r²SCAN run on AlBe2N4P in No. 82 finished: mean atomic volume = 8.4 Å³/atom
r²SCAN run on BaNiN in Pnma finished: mean atomic volume = 19.9 Å³/atom [experimental value: volume 19.89 Å³/atom (diffraction)]